[PET-MAD-S 1.6 (machine-learned potential)] Rb4GaVF12 (space group P-3m1): ΔHf = -3.09 eV per atom
[optB88-vdW] NiAs-type CrSb (space group P63/mmc) (remark: doubtful: it includes the strain energy of another functional's geometry): ΔHf = 0.15 eV per atom; vs observed: formation enthalpy = -5.999 kJ/mol (powder, 298 K, high-temperature direct synthesis calorimetry)
[PET-OMat-S (machine-learned potential)] ZnHgTe2 (space group P4/mmm): ΔHf = -0.06 eV per atom
[PBE] ScAlN2 (space group P3m1): ΔHf = -1.45 eV per atom
[r2SCAN] In6AlAs7 (space group Cm): ΔHf = -0.42 eV per atom
[LDA] Zr3MoN2 (space group Imm2): ΔHf = -1.29 eV per atom
[PBEsol] CdMgSTe (space group R3m): ΔHf = -0.78 eV per atom
[LDA] SnGe3Se2Te2 (space group C2/m) (remark: doubtful: it includes the strain energy of another functional's geometry): ΔHf = -0.17 eV per atom
[LDA] Ta2O5 (space group Pbam): ΔHf = -3.10 eV per atom; vs observed: Ta2O5 (phase not stated): formation enthalpy = -486 kcal/mol, or -3.011 eV/atom (298 K)
[PBEsol] In3Ga4P7 (space group R3m): ΔHf = -0.28 eV per atom
[r2SCAN] tetragonal rutile SnO2 (remark: doubtful: it includes the strain energy of another functional's geometry): ΔHf = -1.87 eV per atom; vs observed: formation enthalpy = -580.7 kJ/mol, or -2.006 eV/atom (tetragonal, 298 K)
[RPBE+D3] Si2CGe (space group R3m): ΔHf = 0.37 eV per atom
[PBE] PbSrSn2O6 (space group I-42m): ΔHf = -1.77 eV per atom
[PBEsol] ReMoS2Se2 (space group P3m1) (remark: doubtful: it includes the strain energy of another functional's geometry): ΔHf = -0.61 eV per atom
[PBE] Pb2HfNbO6 (space group P4/mmm) (remark: doubtful: it includes the strain energy of another functional's geometry): ΔHf = -2.24 eV per atom
[SevenNet-0 (machine-learned potential)] LiMn2Te4 (space group Fd-3m): ΔHf = -0.28 eV per atom
[PBE+U] Gd3ZnAlS7 (space group P63): ΔHf = -1.90 eV per atom
[PBE] Ca6ZrO8 (space group Fm-3m) (remark: doubtful: it includes the strain energy of another functional's geometry): ΔHf = -3.02 eV per atom
[PBE] InAlBi2 (space group P3m1): ΔHf = 0.06 eV per atom
[PET-OMat-S (machine-learned potential)] Ta2W3MoC6 (space group Cm): ΔHf = -0.22 eV per atom
[vdW-DF-C09] Au8In3Bi (space group P-6m2): ΔHf = -0.02 eV per atom
[r2SCAN] TiWCr2C2 (space group P4mm) (remark: doubtful: it includes the strain energy of another functional's geometry): ΔHf = -0.27 eV per atom
[PBEsol] KBaF3 (space group Pm-3m): ΔHf = -2.92 eV per atom
[PBE+D3] Hg2PCl (space group R3m) (remark: doubtful: it includes the strain energy of another functional's geometry): ΔHf = -0.12 eV per atom